Relaxed structures from a DFT study of Bi on B's site in BN (F-43m)

They can include metastable forms and reference structures, such as a clean host or a free molecule. Learned potentials proposed many of the starting structures, and made any amorphous part.

A periodic cell (B63BiN64, charge +2), relaxed in r2SCAN:
128
Lattice="-7.2194 0 7.2194 0 7.2194 7.2194 -7.2194 7.2194 0" pbc="T T T"
B -3.61 3.609 0.005
B -3.62 1.812 1.814
B -5.407 3.598 1.814
B -1.814 3.619 1.814
B -3.6 5.405 1.814
N -2.709 2.707 2.707
N -4.512 4.51 2.707
N -6.319 6.318 2.708
N -8.121 8.119 2.708
B -3.61 0.002 3.609
B -5.407 1.812 3.601
B -1.814 1.812 3.621
B -7.216 3.609 3.609
B -3.61 3.609 3.611
B -0.004 3.608 3.609
B -9.029 5.409 3.63
B -5.407 5.406 3.621
B -1.813 5.406 3.601
B -7.22 7.219 3.626
B -3.611 7.215 3.609
B -5.41 9.028 3.63
N -4.512 2.707 4.511
N -6.315 4.511 4.511
N -2.708 4.511 4.511
N -8.123 6.316 4.512
N -4.513 6.314 4.511
N -9.927 8.123 4.511
N -6.317 8.121 4.512
N -8.125 9.926 4.511
B -3.601 1.811 5.408
B -9.031 3.631 5.409
B -5.407 3.619 5.407
B -1.813 3.599 5.407
B -10.808 5.408 5.409
B -7.217 5.417 5.418
B -3.62 5.406 5.408
B -9.022 7.221 5.418
B -5.418 7.216 5.418
B -7.223 9.02 5.418
B -3.632 9.029 5.409
B -5.409 10.806 5.409
N -6.321 2.707 6.318
N -8.123 4.513 6.315
N -4.513 4.512 6.313
N -9.925 6.315 6.315
N -6.318 6.316 6.315
N -2.708 6.319 6.318
N -11.732 8.117 6.318
N -8.122 8.12 6.315
N -4.515 8.121 6.315
N -9.927 9.925 6.313
N -6.317 9.923 6.315
N -8.119 11.73 6.318
B -7.221 3.625 7.22
B -3.61 3.609 7.217
B -9.022 5.417 7.223
B -5.418 5.417 7.216
B -10.814 7.218 7.22
B -7.22 7.218 7.219
B -3.626 7.219 7.22
B -9.022 9.02 7.216
B -5.418 9.02 7.223
B -12.554 9.105 7.23
B -7.219 10.812 7.22
B -9.105 12.551 7.23
N -8.121 2.708 8.118
N -9.927 4.511 8.123
N -6.317 4.513 8.12
N -11.731 6.317 8.118
N -8.122 6.316 8.12
N -4.515 6.316 8.12
N -9.925 8.121 8.12
N -6.318 8.12 8.12
N -2.709 8.12 8.118
N -8.122 9.923 8.12
N -4.513 9.925 8.123
N -11.698 9.96 8.122
N -9.961 11.697 8.122
N -6.319 11.729 8.118
N -13.33 8.329 8.335
N -8.328 13.327 8.335
B -5.41 3.629 9.029
B -7.223 5.417 9.021
B -3.63 5.409 9.029
B -9.022 7.215 9.021
B -5.418 7.222 9.021
B -10.81 9.028 9.028
B -7.217 9.02 9.021
B -9.029 10.808 9.029
B -12.554 7.226 9.107
B -14.432 9.104 9.106
B -7.227 12.552 9.106
B -9.105 14.431 9.107
N -8.125 4.512 9.925
N -9.926 6.313 9.925
N -6.317 6.316 9.923
N -8.123 8.121 9.922
N -4.513 8.123 9.925
N -9.927 9.925 9.923
N -6.315 9.925 9.925
N -11.732 11.731 9.924
N -11.698 8.123 9.959
N -13.534 9.96 9.959
N -8.125 11.696 9.959
N -9.961 13.533 9.959
B -5.41 5.408 10.807
B -7.22 7.218 10.813
B -9.03 9.029 10.807
B -10.83 10.828 10.828
N -8.119 6.319 11.73
N -9.963 8.125 11.694
N -6.32 8.118 11.73
N -11.732 9.925 11.729
N -8.127 9.961 11.694
N -13.533 11.695 11.694
N -9.927 11.731 11.729
N -11.697 13.532 11.694
B -9.109 7.23 12.551
B -7.231 9.107 12.552
B -14.428 12.549 12.552
B -12.55 14.426 12.551
N -8.34 8.34 13.324
N -13.32 13.316 13.324
N -9.963 9.962 13.53
N -11.696 11.694 13.53
Bi -7.22 7.218 14.428
B -9.107 9.107 14.431
B -12.552 12.549 14.431

A periodic cell (B63BiN64), relaxed in r2SCAN with forces of up to 0.18 eV/Å left:
128
Lattice="-7.2194 0 7.2194 0 7.2194 7.2194 -7.2194 7.2194 0" pbc="T T T"
Bi -7.22 7.221 0.01
B -1.806 3.611 1.805
B -3.608 5.413 1.804
N -2.707 2.705 2.704
N -4.514 4.512 2.704
N -6.323 6.322 2.706
N -8.117 8.115 2.706
B -3.61 3.609 3.609
B -9.033 5.405 3.628
B -5.415 5.414 3.611
B -1.806 5.413 3.606
B -7.22 7.218 3.614
B -3.611 7.22 3.61
B -9.025 9.023 3.611
B -5.407 9.032 3.628
B -7.218 10.828 3.61
N -4.513 2.706 4.51
N -6.315 4.513 4.511
N -2.707 4.512 4.51
N -8.123 6.315 4.513
N -4.514 6.314 4.511
N -9.926 8.123 4.511
N -6.316 8.122 4.513
N -8.125 9.924 4.511
B -9.033 3.626 5.407
B -5.415 3.611 5.413
B -10.812 5.405 5.407
B -7.218 5.414 5.415
B -3.613 5.413 5.413
B -9.024 7.22 5.415
B -5.416 7.217 5.415
B -10.827 9.024 5.413
B -7.222 9.023 5.415
B -3.627 9.031 5.407
B -9.025 10.825 5.413
B -5.407 10.811 5.407
N -6.321 2.709 6.32
N -8.123 4.514 6.314
N -4.514 4.512 6.312
N -9.924 6.315 6.314
N -6.318 6.317 6.316
N -2.71 6.32 6.319
N -11.73 8.117 6.319
N -8.122 8.12 6.316
N -4.515 8.122 6.314
N -9.926 9.924 6.312
N -6.317 9.923 6.314
N -8.118 11.728 6.32
B -7.219 3.614 7.219
B -9.024 5.414 7.221
B -5.415 5.414 7.218
B -10.825 7.219 7.219
B -7.22 7.218 7.219
B -3.615 7.218 7.219
B -9.025 9.023 7.218
B -5.416 9.023 7.221
B -10.83 10.828 7.221
B -7.221 10.823 7.22
B -3.61 10.828 7.217
B -12.563 9.095 7.266
B -9.096 12.561 7.266
N -8.117 2.709 8.115
N -9.926 4.512 8.122
N -6.316 4.514 8.121
N -11.73 6.322 8.115
N -8.122 6.316 8.119
N -4.515 6.314 8.121
N -9.924 8.122 8.121
N -6.318 8.12 8.119
N -2.71 8.115 8.115
N -8.124 9.923 8.121
N -4.513 9.925 8.122
N -11.683 9.974 8.123
N -9.976 11.682 8.123
N -6.323 11.729 8.115
N -13.262 8.397 8.389
N -8.398 13.259 8.389
B -7.221 5.414 9.024
B -9.024 7.217 9.024
B -5.415 7.22 9.024
B -10.812 9.033 9.034
B -7.219 9.023 9.024
B -3.612 9.024 9.024
B -12.625 10.845 9.034
B -9.034 10.811 9.034
B -5.415 10.826 9.024
B -10.847 12.624 9.034
B -12.565 7.265 9.092
B -14.394 9.092 9.092
B -7.266 12.564 9.092
B -9.094 14.391 9.092
N -8.125 4.512 9.923
N -9.926 6.313 9.923
N -6.316 6.315 9.922
N -8.123 8.122 9.922
N -4.513 8.123 9.923
N -9.928 9.926 9.926
N -6.314 9.925 9.923
N -11.731 11.73 9.927
N -11.684 8.123 9.974
N -13.535 9.974 9.973
N -8.124 11.682 9.974
N -9.975 13.533 9.974
B -5.407 5.405 10.813
B -7.22 7.218 10.823
B -9.033 9.032 10.813
B -5.414 9.024 10.825
B -10.83 10.828 10.83
B -7.222 10.828 10.83
B -10.829 14.436 10.83
N -8.118 6.32 11.726
N -9.974 8.123 11.684
N -6.321 8.117 11.726
N -11.732 9.926 11.73
N -8.124 9.972 11.684
N -13.535 11.684 11.684
N -9.928 11.73 11.73
N -11.685 13.533 11.684
B -9.093 7.261 12.564
B -7.262 9.091 12.565
B -14.397 12.565 12.565
B -12.566 14.395 12.564
N -8.386 8.385 13.265
N -13.272 13.271 13.264
N -9.973 9.972 13.533
N -11.686 11.684 13.533
B -9.09 9.089 14.397
B -12.569 12.567 14.397

A periodic cell (B63BiN64, charge -2), relaxed in r2SCAN with forces of up to 0.33 eV/Å left:
128
Lattice="-7.2194 0 7.2194 0 7.2194 7.2194 -7.2194 7.2194 0" pbc="T T T"
Bi -7.215 7.222 0.101
N -2.703 2.708 2.705
N -4.511 4.517 2.705
N -6.32 6.327 2.72
N -8.112 8.117 2.72
B -5.41 1.809 3.611
B -7.219 3.613 3.621
B -3.606 3.613 3.612
B -9.031 5.408 3.641
B -5.414 5.42 3.625
B -10.824 7.22 3.622
B -7.216 7.222 3.628
B -3.607 7.225 3.622
B -9.018 9.024 3.625
B -5.402 9.036 3.642
B -7.212 10.829 3.62
N -4.509 2.71 4.51
N -6.31 4.514 4.516
N -2.704 4.515 4.51
N -8.121 6.317 4.52
N -4.508 6.316 4.516
N -9.923 8.128 4.516
N -6.312 8.126 4.521
N -8.122 9.929 4.516
B -3.605 1.807 5.412
B -9.027 3.624 5.406
B -5.412 3.612 5.412
B -1.8 3.612 5.412
B -10.813 5.412 5.407
B -7.215 5.416 5.413
B -3.608 5.418 5.412
B -9.022 7.223 5.412
B -5.41 7.221 5.413
B -7.217 9.028 5.412
N -6.315 2.711 6.323
N -8.118 4.516 6.318
N -4.51 4.515 6.314
N -9.921 6.32 6.318
N -6.314 6.319 6.32
N -2.707 6.321 6.323
N -11.725 8.123 6.323
N -8.119 8.125 6.32
N -4.511 8.124 6.318
N -9.922 9.929 6.313
N -6.314 9.928 6.318
N -8.117 11.733 6.322
B -10.826 3.612 7.22
B -7.215 3.615 7.23
B -9.022 5.416 7.228
B -5.409 5.415 7.229
B -10.822 7.223 7.23
B -7.216 7.222 7.227
B -3.611 7.22 7.23
B -9.023 9.03 7.229
B -5.411 9.028 7.228
B -10.826 10.831 7.232
B -7.216 10.829 7.23
B -12.551 9.106 7.283
B -9.102 12.558 7.283
N -8.111 2.716 8.116
N -9.922 4.515 8.122
N -6.311 4.518 8.124
N -11.72 6.326 8.117
N -8.118 6.32 8.12
N -4.513 6.316 8.125
N -9.919 8.127 8.124
N -6.314 8.125 8.121
N -2.713 8.117 8.116
N -8.121 9.927 8.125
N -4.51 9.928 8.122
N -11.671 9.987 8.127
N -9.981 11.676 8.127
N -6.321 11.728 8.116
N -13.219 8.434 8.402
N -8.434 13.23 8.401
B -9.017 3.614 9.017
B -10.821 5.42 9.017
B -7.217 5.415 9.02
B -9.023 7.221 9.021
B -5.41 7.223 9.021
B -10.807 9.039 9.033
B -7.215 9.029 9.021
B -3.61 9.024 9.016
B -12.618 10.849 9.033
B -9.034 10.814 9.032
B -5.415 10.829 9.016
B -10.845 12.624 9.033
B -12.562 7.27 9.08
B -14.388 9.093 9.079
B -7.264 12.57 9.079
B -9.091 14.394 9.08
N -8.12 4.514 9.925
N -9.923 6.317 9.926
N -6.312 6.317 9.922
N -8.121 8.126 9.922
N -4.509 8.127 9.925
N -9.923 9.929 9.935
N -6.311 9.93 9.925
N -11.728 11.734 9.935
N -11.678 8.125 9.984
N -13.533 9.977 9.983
N -8.119 11.685 9.984
N -9.974 13.539 9.984
B -9.022 5.415 10.83
B -7.216 7.221 10.829
B -9.029 9.035 10.827
B -10.825 10.831 10.846
B -12.622 12.629 10.827
N -8.117 6.321 11.716
N -9.969 8.123 11.688
N -6.315 8.122 11.716
N -11.727 9.931 11.738
N -8.118 9.974 11.688
N -13.535 11.688 11.687
N -9.925 11.733 11.738
N -11.682 13.54 11.688
B -9.074 7.261 12.559
B -10.838 9.033 12.625
B -7.256 9.079 12.559
B -12.626 10.82 12.625
B -14.395 12.584 12.558
B -12.577 14.402 12.559
N -8.353 8.356 13.248
N -13.3 13.308 13.247
N -9.96 9.964 13.54
N -11.692 11.699 13.539
B -9.059 9.064 14.407
B -12.593 12.599 14.406

A periodic cell (B63BiN64, charge -2, atomic moments summing to 0.8 μB), relaxed in r2SCAN with forces of up to 0.59 eV/Å left:
128
Lattice="-7.2194 0 7.2194 0 7.2194 7.2194 -7.2194 7.2194 0" pbc="T T T"
Bi -7.219 7.214 0.018
N -2.707 2.706 2.704
N -4.513 4.512 2.703
N -6.323 6.322 2.71
N -8.117 8.115 2.711
B -3.61 3.609 3.608
B -9.033 5.405 3.627
B -5.416 5.414 3.613
B -7.22 7.219 3.616
B -3.61 7.221 3.612
B -9.024 9.022 3.613
B -5.407 9.031 3.628
B -7.218 10.829 3.611
N -4.514 2.705 4.51
N -6.314 4.511 4.511
N -2.707 4.512 4.51
N -8.124 6.315 4.515
N -4.513 6.312 4.51
N -9.927 8.124 4.51
N -6.316 8.122 4.516
N -8.126 9.926 4.511
B -9.032 3.625 5.407
B -5.416 3.612 5.417
B -10.814 5.406 5.407
B -7.218 5.413 5.415
B -3.613 5.414 5.417
B -9.026 7.221 5.415
B -5.414 7.217 5.415
B -10.827 9.021 5.417
B -7.222 9.024 5.415
B -3.627 9.03 5.407
B -9.024 10.827 5.417
B -5.408 10.813 5.407
N -6.322 2.711 6.319
N -8.123 4.515 6.314
N -4.512 4.51 6.313
N -9.924 6.316 6.314
N -6.317 6.316 6.316
N -2.712 6.32 6.319
N -11.728 8.117 6.319
N -8.122 8.121 6.317
N -4.516 8.121 6.314
N -9.928 9.927 6.313
N -6.317 9.923 6.314
N -8.118 11.727 6.319
B -7.22 3.614 7.219
B -9.025 5.413 7.219
B -5.413 5.411 7.22
B -10.826 7.218 7.219
B -7.22 7.219 7.22
B -3.613 7.219 7.219
B -9.027 9.025 7.219
B -5.415 9.024 7.219
B -10.83 10.828 7.224
B -7.22 10.825 7.219
B -12.567 9.09 7.268
B -9.092 12.565 7.268
N -8.117 2.709 8.114
N -9.926 4.512 8.121
N -6.316 4.514 8.121
N -11.73 6.321 8.114
N -8.122 6.316 8.119
N -4.514 6.314 8.121
N -9.925 8.123 8.121
N -6.318 8.121 8.118
N -2.712 8.115 8.114
N -8.124 9.923 8.121
N -4.513 9.925 8.12
N -11.684 9.974 8.123
N -9.975 11.682 8.123
N -6.322 11.728 8.114
N -13.26 8.397 8.397
N -8.396 13.259 8.393
B -9.024 3.611 9.021
B -10.827 5.414 9.021
B -7.221 5.411 9.024
B -9.027 7.218 9.024
B -5.413 7.22 9.024
B -10.814 9.033 9.035
B -7.219 9.024 9.024
B -3.612 9.022 9.022
B -12.625 10.844 9.035
B -9.035 10.813 9.035
B -5.416 10.827 9.022
B -10.844 12.622 9.035
B -12.569 7.264 9.091
B -14.395 9.086 9.089
B -7.264 12.568 9.089
B -9.088 14.393 9.087
N -8.125 4.51 9.922
N -9.928 6.313 9.922
N -6.316 6.314 9.92
N -8.124 8.122 9.919
N -4.511 8.123 9.922
N -9.928 9.927 9.926
N -6.314 9.927 9.921
N -11.732 11.73 9.927
N -11.682 8.123 9.977
N -13.537 9.975 9.976
N -8.123 11.681 9.976
N -9.975 13.535 9.975
B -9.026 5.412 10.822
B -7.22 7.219 10.822
B -9.033 9.032 10.813
B -5.414 9.023 10.821
B -10.829 10.829 10.831
B -7.222 10.828 10.83
B -12.626 12.624 10.813
B -10.83 14.435 10.83
N -8.12 6.319 11.72
N -9.973 8.123 11.683
N -6.32 8.117 11.72
N -11.732 9.927 11.73
N -8.123 9.972 11.682
N -13.537 11.684 11.682
N -9.927 11.73 11.731
N -11.686 13.535 11.683
B -9.089 7.261 12.567
B -7.261 9.085 12.568
B -14.398 12.57 12.568
B -12.573 14.396 12.569
N -8.388 8.385 13.254
N -13.275 13.271 13.257
N -9.972 9.971 13.532
N -11.686 11.684 13.532
B -9.084 9.081 14.396
B -10.829 10.828 14.434
B -12.575 12.573 14.394

A periodic cell (B63BiN64, charge -1, atomic moments summing to 0.4 μB), relaxed in r2SCAN with forces of up to 0.26 eV/Å left:
128
Lattice="-7.2194 0 7.2194 0 7.2194 7.2194 -7.2194 7.2194 0" pbc="T T T"
Bi -7.217 7.219 0.043
N -2.706 2.705 2.703
N -4.514 4.513 2.703
N -6.323 6.323 2.709
N -8.116 8.114 2.709
B -7.223 3.61 3.614
B -3.61 3.609 3.609
B -9.034 5.405 3.633
B -5.417 5.415 3.616
B -1.806 5.413 3.607
B -10.829 7.216 3.614
B -7.22 7.218 3.619
B -3.611 7.221 3.614
B -9.023 9.022 3.616
B -5.406 9.032 3.633
B -7.217 10.827 3.614
N -4.513 2.706 4.509
N -6.315 4.512 4.511
N -2.708 4.512 4.509
N -8.124 6.314 4.514
N -4.513 6.313 4.511
N -9.927 8.123 4.511
N -6.316 8.122 4.514
N -8.125 9.925 4.511
B -3.608 1.804 5.411
B -5.416 3.61 5.411
B -1.805 3.607 5.411
B -7.219 5.414 5.412
B -3.613 5.414 5.411
B -9.025 7.22 5.412
B -5.415 7.217 5.412
B -7.221 9.023 5.412
B -3.626 9.03 5.404
B -5.408 10.813 5.404
N -6.321 2.708 6.32
N -8.123 4.514 6.314
N -4.514 4.512 6.311
N -9.924 6.315 6.314
N -6.318 6.316 6.316
N -2.71 6.319 6.319
N -11.729 8.118 6.319
N -8.122 8.12 6.316
N -4.516 8.121 6.314
N -9.926 9.925 6.311
N -6.317 9.923 6.314
N -8.119 11.729 6.32
B -7.219 3.613 7.223
B -9.024 5.414 7.223
B -5.414 5.413 7.221
B -10.824 7.219 7.223
B -7.22 7.218 7.221
B -3.615 7.218 7.223
B -9.025 9.024 7.221
B -5.415 9.023 7.223
B -10.83 10.828 7.225
B -7.22 10.824 7.223
B -3.61 10.828 7.217
B -12.559 9.098 7.272
B -9.101 12.558 7.273
N -8.116 2.71 8.113
N -9.926 4.512 8.12
N -6.315 4.514 8.121
N -11.727 6.322 8.114
N -8.122 6.316 8.118
N -4.516 6.314 8.121
N -9.924 8.123 8.121
N -6.318 8.12 8.118
N -2.713 8.114 8.114
N -8.125 9.923 8.121
N -4.514 9.925 8.12
N -11.68 9.978 8.123
N -9.98 11.678 8.124
N -6.324 11.727 8.113
N -13.244 8.41 8.393
N -8.416 13.245 8.393
B -9.023 3.611 9.019
B -5.404 3.626 9.031
B -10.826 5.415 9.019
B -7.221 5.413 9.02
B -3.629 5.403 9.032
B -9.025 7.217 9.021
B -5.415 7.22 9.021
B -10.811 9.034 9.031
B -7.219 9.024 9.02
B -3.613 9.022 9.019
B -9.036 10.81 9.031
B -5.417 10.826 9.018
B -12.565 7.266 9.085
B -14.393 9.091 9.084
B -7.266 12.565 9.085
B -9.094 14.391 9.085
N -8.124 4.511 9.922
N -9.926 6.314 9.923
N -6.316 6.314 9.92
N -8.124 8.123 9.92
N -4.514 8.123 9.923
N -9.927 9.926 9.928
N -6.315 9.925 9.922
N -11.732 11.73 9.929
N -11.683 8.122 9.977
N -13.535 9.974 9.976
N -8.124 11.682 9.976
N -9.977 13.534 9.976
B -7.22 7.218 10.825
B -9.033 9.032 10.817
B -5.414 9.024 10.827
B -10.829 10.828 10.836
B -12.626 12.624 10.818
N -8.119 6.32 11.721
N -9.973 8.122 11.684
N -6.321 8.117 11.721
N -11.731 9.927 11.732
N -8.124 9.972 11.684
N -13.536 11.684 11.684
N -9.928 11.729 11.732
N -11.686 13.534 11.684
B -9.087 7.26 12.561
B -7.262 9.085 12.561
B -9.032 10.843 12.623
B -14.397 12.571 12.56
B -10.814 12.626 12.624
B -12.573 14.396 12.561
N -8.376 8.373 13.256
N -13.284 13.284 13.256
N -9.97 9.967 13.533
N -11.689 11.689 13.533
B -9.079 9.078 14.399
B -12.579 12.578 14.399

A periodic cell (B63BiN64, charge +1, atomic moments summing to 0.7 μB), relaxed in r2SCAN with forces of up to 0.45 eV/Å left:
128
Lattice="-7.2194 0 7.2194 0 7.2194 7.2194 -7.2194 7.2194 0" pbc="T T T"
B -3.609 3.609 0.002
B -3.615 1.809 1.81
B -5.409 3.603 1.81
B -1.809 3.615 1.81
B -3.603 5.41 1.81
N -2.707 2.707 2.707
N -4.511 4.511 2.707
N -6.319 6.32 2.708
N -8.118 8.118 2.708
B -5.41 1.809 3.605
B -1.809 1.808 3.617
B -7.219 3.61 3.61
B -3.609 3.61 3.611
B -9.03 5.408 3.63
B -5.409 5.41 3.617
B -1.808 5.41 3.605
B -10.828 7.219 3.61
B -7.219 7.219 3.621
B -3.609 7.219 3.611
B -5.408 9.031 3.63
B -7.219 10.829 3.611
N -4.511 2.707 4.511
N -6.314 4.512 4.511
N -2.707 4.512 4.512
N -8.122 6.316 4.514
N -4.512 6.314 4.512
N -9.926 8.124 4.512
N -6.316 8.122 4.513
N -8.124 9.926 4.511
B -3.604 1.808 5.412
B -9.031 3.629 5.409
B -5.41 3.615 5.411
B -1.809 3.602 5.411
B -10.809 5.407 5.409
B -7.216 5.416 5.417
B -3.615 5.41 5.412
B -9.022 7.221 5.417
B -5.416 7.217 5.417
B -7.221 9.022 5.417
B -3.629 9.031 5.409
B -5.407 10.809 5.409
N -6.32 2.708 6.319
N -8.122 4.514 6.315
N -4.513 4.512 6.314
N -9.924 6.316 6.316
N -6.317 6.317 6.316
N -2.708 6.32 6.32
N -11.73 8.117 6.32
N -8.121 8.121 6.316
N -4.514 8.122 6.316
N -9.926 9.925 6.314
N -6.316 9.924 6.315
N -8.119 11.729 6.319
B -7.219 3.62 7.22
B -9.022 5.416 7.223
B -5.415 5.416 7.218
B -10.819 7.219 7.221
B -7.219 7.219 7.22
B -3.619 7.219 7.22
B -9.022 9.022 7.218
B -5.416 9.023 7.222
B -12.558 9.1 7.249
B -10.828 10.829 7.22
B -7.219 10.819 7.22
B -9.098 12.558 7.248
N -8.118 2.709 8.118
N -9.926 4.512 8.124
N -6.316 4.515 8.121
N -11.729 6.319 8.118
N -8.121 6.317 8.12
N -4.514 6.317 8.122
N -9.923 8.122 8.121
N -6.316 8.121 8.12
N -2.709 8.118 8.118
N -8.121 9.924 8.121
N -4.512 9.925 8.124
N -11.69 9.968 8.123
N -9.966 11.691 8.124
N -6.319 11.728 8.118
N -13.299 8.359 8.361
N -8.359 13.297 8.362
B -5.407 3.629 9.032
B -7.221 5.416 9.024
B -3.628 5.408 9.032
B -9.022 7.216 9.024
B -5.416 7.222 9.024
B -10.81 9.03 9.031
B -7.216 9.022 9.023
B -9.03 10.809 9.032
B -12.559 7.245 9.101
B -14.412 9.098 9.1
B -7.244 12.56 9.099
B -9.098 14.412 9.1
N -8.124 4.512 9.925
N -9.925 6.314 9.925
N -6.316 6.316 9.923
N -8.121 8.122 9.922
N -4.512 8.124 9.925
N -9.926 9.926 9.926
N -6.314 9.926 9.925
N -11.731 11.732 9.926
N -11.689 8.124 9.967
N -13.533 9.968 9.966
N -8.124 11.69 9.966
N -9.967 13.534 9.966
B -5.407 5.408 10.81
B -7.219 7.219 10.819
B -9.031 9.03 10.81
B -10.829 10.829 10.829
N -8.118 6.32 11.728
N -9.967 8.125 11.69
N -6.32 8.118 11.728
N -11.731 9.927 11.73
N -8.125 9.967 11.689
N -13.533 11.691 11.69
N -9.926 11.731 11.73
N -11.69 13.533 11.69
B -9.1 7.246 12.559
B -7.247 9.099 12.56
B -14.411 12.558 12.561
B -12.558 14.41 12.56
N -8.365 8.365 13.294
N -13.295 13.294 13.297
N -9.968 9.968 13.532
N -11.69 11.69 13.532
B -9.098 9.098 14.414
B -12.56 12.559 14.414
Bi -14.435 14.432 14.434
